Calculated properties

Task: estimate the r²SCAN result for MnFe3Ni3Co (No. 25).
Answer: mean atomic volume 11.6 Å³ per atom

Q: What does SevenNet-0 (machine-learned potential) give for MoZrTiN3 (No. 156)?
A: The mean atomic volume is 10.6 Å³ per atom.

Q: What does SevenNet-l3i5 (machine-learned potential) give for Ba2RuPbO6 (P4/mmm)?
A: The mean atomic volume is 15.1 Å³ per atom.

Task: estimate the SevenNet-l3i5 (machine-learned potential) result for L12 TiNi3 (No. 221).
Answer: mean atomic volume 11.7 Å³ per atom
In experiments on TiNi3 (P63/mmc), the volume is 11.67 Å³/atom (diffraction).

Task: estimate the AM05 result for W2PtAl5 (No. 123).
Answer: mean atomic volume 14.9 Å³ per atom

Task: estimate the rigid-ion Morse (force field) result for ZrTiO4 (I-4m2) (-3% uniaxial strain along [001]).
Answer: mean atomic volume 12.7 Å³ per atom

Q: What does GGA-PBE give for HfMoSe5 (No. 6) (at 2.5 GPa)?
A: The mean atomic volume is 26.2 Å³ per atom.

Task: estimate the GGA-PBE result for TaNb3Sb4 (No. 8).
Answer: mean atomic volume 21.4 Å³ per atom

Task: estimate the GGA-PBEsol result for ScGaGeSiO7 (No. 1) (-3% biaxial strain in the (001) plane).
Answer: mean atomic volume 10.9 Å³ per atom

Q: What does GGA-PBE give for MnFe2Ni3 (No. 10) (+2% biaxial strain in the (001) plane)?
A: The mean atomic volume is 11.9 Å³ per atom.

Task: estimate the MACE-MPA-0 (machine-learned potential) result for NaBi3 (No. 221).
Answer: mean atomic volume 30.6 Å³ per atom

Q: What does GGA-PBEsol give for wurtzite zinc sulfide (-3% uniaxial strain along [11-20])?
A: The mean atomic volume is 19.0 Å³ per atom.
As measured, unstrained ZnS (P63mc) has a volume of 19.81 Å³/atom (diffraction).

Q: What does r²SCAN give for CsCl-type HfPt?
A: The mean atomic volume is 18.1 Å³ per atom.
Experiment gives it a volume of 16.85 Å³/atom (diffraction).

Task: estimate the SevenNet-0 (machine-learned potential) result for InGaPSb (Pm) (+1.5% biaxial strain in the (001) plane).
Answer: mean atomic volume 28.6 Å³ per atom

Task: estimate the GGA-PBE result for rutile niobium dioxide (No. 136).
Answer: mean atomic volume 12.0 Å³ per atom
As measured, NbO2 (I41/a) has a volume of 11.72 Å³/atom (diffraction).

Task: estimate the GGA-PBEsol result for lithium metaarsenate (No. 167) (+1% biaxial strain in the (0001) plane).
Answer: mean atomic volume 11.2 Å³ per atom
Experiment gives unstrained LiAsO3 (R-3) a volume of 9.48 Å³/atom (diffraction).

Task: estimate the LDA result for CuAlO2 (I4mm) (at 8 GPa).
Answer: mean atomic volume 10.8 Å³ per atom
Experiment gives CuAlO2 (R-3m) at ambient pressure a volume of 10.04 Å³/atom (diffraction).

Q: What does MACE-MPA-0 (machine-learned potential) give for Co2AuCu3Sn6 (No. 149) (+2.4% uniaxial strain along [11-20])?
A: The mean atomic volume is 19.4 Å³ per atom.

Task: estimate the r²SCAN result for Hf5N5O2 (No. 12) (-1.5% uniaxial strain along [010]).
Answer: mean atomic volume 11.4 Å³ per atom

Q: What does GGA-PBE give for KLaZr2O6 (No. 38)?
A: The mean atomic volume is 14.5 Å³ per atom.

Task: estimate the PET-MAD-S 1.6 (machine-learned potential) result for TiTaNb2N4 (No. 156) (+1.5% biaxial strain in the (0001) plane).
Answer: mean atomic volume 10.6 Å³ per atom

Q: What does GGA-PBEsol give for Cs2Cu2Cl3Br3 (No. 8) (+1.6% uniaxial strain along [010])?
A: The mean atomic volume is 28.3 Å³ per atom.

Task: estimate the r²SCAN result for hexagonal diamond Si (P63/mmc).
Answer: mean atomic volume 20.2 Å³ per atom
Experiment gives Si (Fd-3m) a volume of 20.02 Å³/atom (298 K, diffraction).

Task: estimate the MACE-MPA-0 (machine-learned potential) result for BaPbO3 (Imma) (started as Imma).
Answer: mean atomic volume 16.4 Å³ per atom
In experiments on BaPbO3 (Imma), the volume is 15.44 Å³/atom (diffraction).